Simulation summary

GW (G0W0@PBE) gives SnPtS2Se2 in Pm a calculated smallest direct gap of 1.051 eV.
PBE gives TiSiN2O in P2_1 a calculated band gap of 2.47 eV.
PBE gives Sc2YLaO6 in P3m1 an energy of formation of -3.37 eV/atom.
PET-OMat-S (machine-learned potential) predicts that MoNbCN in R3m (-2% biaxial strain in the (0001) plane) has a volume of 10.7 Å³/atom.
PBE+D3 gives Cs2Sr2Cl3Br3 in P-4m2 (remark: doubtful: it includes the strain energy of another functional's geometry) an energy of formation of -2.46 eV/atom.
PBE gives ZnMgSe2 in Cmmm (remark: without LO-TO splitting) a top optical phonon of 297 cm-1.
LDA gives Si3Ge2Sn in P3m1 (+1% biaxial strain in the (0001) plane) (remark: without LO-TO splitting) a top optical phonon of 471 cm-1.
MACE-MPA-0 (machine-learned potential) predicts that Li2TaNbO6 in C2 (-1.5% biaxial strain in the (001) plane) has a volume of 12.2 Å³/atom.
PW91 gives NbAs in I4_1md (-1% biaxial strain in the (110) plane) a volume of 17.4 Å³/atom. As measured, unstrained NbAs (I41md) has a volume of 17.39 Å³/atom (diffraction).
PBE predicts that L12 TiCo3 in Pm-3m has a density of states within about 0.2 eV of the Fermi level of 1.092 states/eV per atom, a mean Fermi velocity of 2.416 10⁵ m/s, a spin polarisation near the Fermi level of -82.79 % and a largest spin moment on one atom of 1.133 μB.
EAM (force field) gives NiFe7 in Im-3m (-3% uniaxial strain along [110]) a volume of 11.6 Å³/atom.
MACE-MPA-0 (machine-learned potential) gives 4H-ZnS (started as P63mc (form 2)) an elastic constant C44 of 26.19 GPa and an energy relative to the P63mc (form 1) structure of 1.01 meV/atom.
PET-OMat-S (machine-learned potential) predicts that Ti3W3Ru7 in R3m has a volume of 15.2 Å³/atom.
PBE predicts that Zn2Cd3Mg3S8 in C2/m has a lattice constant a of 24.65 Å, a lattice constant b of 3.741 Å, a lattice constant c of 6.508 Å, a density of 4.431 g/cm³, a mean distance to the nearest neighbour of 2.610 Å and a β of the conventional cell of 95.12 °.
PBEsol predicts that Co5Fe3 in Pmm2 (remark: doubtful) has a density of states within about 0.2 eV of the Fermi level of 1.702 states/eV per atom, a spin polarisation near the Fermi level of 27.06 % and a largest spin moment on one atom of 1.519 μB.
r2SCAN predicts that beta-CrPO4 (-1.5% biaxial strain in the (001) plane) (remark: not the ground state) has a mean electron mass of 1.40 m_e.
PBE predicts that rutile TiO2 in P4_2/mnm has a volume of 10.7 Å³/atom. Measurements on it find a volume of 10.41 Å³/atom (diffraction).
BLYP gives Au3Pd2Ir in C2/m a volume of 17.8 Å³/atom.
WC predicts that rock-salt HfN in Fm-3m (+1.5% biaxial strain in the (001) plane) has a density of states within about 0.2 eV of the Fermi level of 0.301 states/eV per atom and a mean Fermi velocity of 10.88 10⁵ m/s.
HSE06@PBE predicts that ZnMgNBr in R3m (at 0.5 GPa) has a calculated smallest direct gap of 2.535 eV.
PBEsol predicts that SnO2 in P6222 has a density of 3.707 g/cm³, a mean distance to the nearest neighbour of 1.929 Å, a lattice constant a of 5.968 Å, a lattice constant c of 6.567 Å and a mean distance from the Sn site to its 4 nearest neighbours of 1.929 Å. When SnO2 (cassiterite, P42/mnm) is measured, the density is 7 g/cm³ (synthetic).
RPBE predicts that VOTe in Pmn2_1 (on the lattice of VOSe) has a density of states within about 0.2 eV of the Fermi level of 0.518 states/eV per atom, a spin polarisation near the Fermi level of 42.75 % and a largest spin moment on one atom of 1.691 μB.
PBEsol gives Bi4MoFeCa2 in P-4m2 (at 6 GPa) a net moment of 0.31 μB/atom.
CHGNet 0.3.0 (machine-learned potential) gives SiWO5 in Pm a volume of 13.7 Å³/atom.
PBEsol predicts that Be2TeS in P-4m2 has a hole mass (harmonic mean over directions) of 0.326 m_e.
PET-MAD-S 1.6+D3(BJ) (machine-learned potential) predicts that AlPS4 in P-42c (+3% biaxial strain in the (001) plane) has an energy relative to the unstrained cell of 8.121 meV/atom and a mean in-plane stress, positive in tension of 1.782 GPa.
HSE06@PBE predicts that GaAl2P3 in P3m1 has a calculated band gap of 2.26 eV.
PET-OMat-S (machine-learned potential) predicts that Pd2PtTiSi4 in Pm (at 10 GPa) has a volume of 14.3 Å³/atom.
PBEsol gives NiCo4Si10 in Immm (+5.4% shear strain between [100] and [001]) a mean distance to the nearest neighbour of 2.290 Å, a shortest distance from Si to its first shell of neighbours of 2.280 Å and a longest distance from Si to its first shell of neighbours of 2.766 Å.
CHGNet 0.3.0 (machine-learned potential) predicts that Ni4CaO8 in R-3m (-3.6% biaxial strain in the (0001) plane) has a volume of 11.6 Å³/atom.
PBE gives HfSiO4 in P-42_1m (on the lattice of HfTiO4) a mean electron mass of 0.45 m_e.
PET-OMat-S (machine-learned potential) predicts that IrTa2 in I4/mcm (remark: without LO-TO splitting) has a top optical phonon of 247 cm-1.